Calculated properties

[DFT-r2SCAN] Ca5CAs2 (P21/c): E_form = -0.87 eV/atom
[DFT-r2SCAN] Li₂AcV₂O₆ (#123): noncollinear stabilization energy relative to the most stable collinear configuration = 0.0 meV per magnetic atom, frozen-geometry noncollinear (NCL) energy gain = 0.0 meV per magnetic atom, energy gain of noncoplanar order over the lowest coplanar or collinear state = 0.0 meV per magnetic atom, stabilization energy of the most stable spin configuration found, collinear or not, relative to the trial's own configuration = 0.0 meV per magnetic atom, net moment per magnetic atom from an unconstrained noncollinear calculation = 0.00 μ_B, magnetization allowing for noncollinear spins = 0.00 T
[DFT-r2SCAN] Fe5Pd (F-43m): net magnetization = 2.40 μB per atom
[r²SCAN+rVV10] La₃GdO (#221): density = 7.08 g/cm3, decomposition energy (negative if stable) = -1 meV/atom, atomization energy per atom = 5.23 eV/atom, electronic density of states at the Fermi level N(E_F) = 0.78 per eV per atom
[DFT-r2SCAN] K₂NaScO₃ (101) (#67): specific surface energy = 0.65 J m⁻²
[DFT-r2SCAN] Bi2O3 (R3): E_form = -1.10 eV/atom; vs expt.: Bi2O3 (monoclinic, P21/c): formation enthalpy = -1.19 eV/atom (298 K)
[r²SCAN+rVV10] ZnInSbTe (#156): density = 5.65 g/cm3, decomposition energy (negative if stable) = 114 meV/atom, atomization energy per atom = 2.66 eV/atom, electronic density of states at the Fermi level N(E_F) = 0.04 per eV per atom
[DFT-HSE06] calcium difluoride (#136): computed minimum direct band gap = 8.98 eV; vs expt.: CaF2 (fluorite, Fm-3m): smallest direct gap = 11.7 eV (single crystal, Γ15-Γ1 interband transition, above exciton peak, reflection spectra)
[DFT-r2SCAN] MgCo₂Ga (#225): stabilisation energy of spiral magnetic order with respect to the lowest-energy collinear order = 0.0 meV per magnetic atom, spin-spiral twist rate q = 0 ° per nm, deviation from collinearity of the nearest mutually rotated spins in the spin spiral = 0.00 deg
[r²SCAN+rVV10] cesium monoantimonide (101) (#19): E_vac − E_VBM = 2.14 eV
[DFT-r2SCAN] MnNiCu₂Al₂ (#123): compression modulus = 139 GPa
[DFT-r2SCAN] Tm₃ScS₆ (#206): ε_elec from r2SCAN = 5.83
[DFT-r2SCAN] ferrite (elemental iron): G = 67 GPa, Young's modulus = 177 GPa; vs expt.: shear modulus = 82 GPa (polycrystal, electrolytic), Young's modulus = 212 GPa (polycrystal, 293 K, flexural resonance)
[r²SCAN+U+rVV10] Cu2O(SeO4) (P41212): average volume per atom = 11.5 Å³ per atom
[r²SCAN+rVV10] HgWI₆ (#2): density = 6.07 g/cm3, decomposition energy (negative if stable) = 23 meV/atom, atomization energy per atom = 2.42 eV/atom
[r²SCAN+rVV10] Bi₂CrS₄ (#143): average volume per atom = 23.6 Å³ per atom
[DFT-r2SCAN] FeScAlVN₄ (#7): E_form = -1.21 eV/atom
[DFT-r2SCAN] Mg3N2 (C2/m): average volume per atom = 12.4 Å³ per atom
[DFT-r2SCAN] K3SrF5 (Cm): computed minimum direct band gap = 6.69 eV
[DD-RSH-CAM with spin-orbit coupling] bismuthyl fluoride (#109): computed bandgap difference (lowest direct − fundamental, DD-RSH-CAM) = 0.00 eV
[DFT-r2SCAN] TiGe5 (Cmcm): average volume per atom = 19.6 Å³ per atom
[DFT-r2SCAN] YHfGe₂N₅ (#11): E_form = -0.90 eV/atom
[r²SCAN+rVV10] K₂OsNbO₆ (#225): net magnetization = 0.00 μB per atom
[r²SCAN+rVV10] AlSiTe₃ (#162): density = 4.99 g/cm3, decomposition energy (negative if stable) = -15 meV/atom, atomization energy per atom = 3.54 eV/atom
[r²SCAN+rVV10] LiBi2 (C2/m): density = 8.09 g/cm3, decomposition energy (negative if stable) = 119 meV/atom, atomization energy per atom = 2.40 eV/atom, electronic density of states at the Fermi level N(E_F) = 0.13 per eV per atom
[the RPA on the bulk modulus (on r²SCAN's orbitals)] beta1-Cu3Al (Fm-3m): B_RPA = 137 GPa
[r²SCAN+U] Ru₂VO₄F₂ (#58): average volume per atom = 11.0 Å³ per atom
[derived from the RPA on the spins' coupling (on r²SCAN+U's orbitals)] Sc₂VTe₄ (#8): RPA stabilization energy of the lowest antiferro- or ferrimagnetic order over FM = 11 meV per magnetic atom
[DFT-r2SCAN] HfTi₂N₄ (#62): E_form = -1.69 eV/atom
[DFT-r2SCAN] TiW₂Ni (#123): average volume per atom = 14.6 Å³ per atom
[DFT-r2SCAN] Li₃C₂Br (#8): G = 8 GPa, Young's modulus = 22 GPa
[r²SCAN+rVV10] AgBi₂GaO₅ (#2): net magnetization = 0.00 μB per atom